DFT results

According to r2SCAN+U, zinc metavanadate (ZnV₂O₆) [C2/c, monoclinic] has a cell volume per atom of 13.4 Å³ per atom. Experimentally, ZnV2O6 (C2) has a volume of 11.07 Å³/atom (diffraction).
According to r2SCAN, the barium scandium iridium oxide Ba₃ScIr₂O₉ [P6₃/mmc, hexagonal] has a cell volume per atom of 13.8 Å³ per atom.
According to r2SCAN, the strontium lanthanum oxide Sr₅LaO₆ [C2/m, monoclinic] has a cell volume per atom of 17.1 Å³ per atom.
At the r2SCAN+rVV10 level, the Y-Cu-Zn compound YCu₄Zn₂ [I4/mmm, tetragonal] shows a cell volume per atom of 14.2 Å³ per atom.
At the r2SCAN+rVV10 level, Sc6In2O [P-3m1] shows a cell volume per atom of 19.9 Å³ per atom.
According to r2SCAN+rVV10, the erbium magnesium telluride Er₂MgTe₄ [Fd3̄m, cubic] has a cell volume per atom of 34.0 Å³ per atom.
At the r2SCAN+rVV10 level, Ge₂Sb₂Se₅ [P3̄m1, trigonal] shows a cell volume per atom of 24.9 Å³ per atom.
At the r2SCAN level, zinc-blende ZnS [F-43m] shows a cell volume per atom of 19.6 Å³ per atom. Experimentally, it has a volume of 19.09 Å³/atom (diffraction).
At the r2SCAN level, plumbic oxide (PbO₂) [Pnma, orthorhombic] shows a cell volume per atom of 13.3 Å³ per atom. Measurements on PbO2 (P42/mnm) find a volume of 13.87 Å³/atom (diffraction).
According to r2SCAN, the Fe-Co-Ni compound FeCo₃Ni₃ [R3m, rhombohedral] has a cell volume per atom of 10.8 Å³ per atom.
According to r2SCAN, the Lu-Fe-Al compound LuFeAl [Amm2, orthorhombic] has a cell volume per atom of 17.4 Å³ per atom.
At the HSE06 level, the lead tin oxide PbSnO₄ [Cmmm, orthorhombic] shows a cell volume per atom of 12.9 Å³ per atom.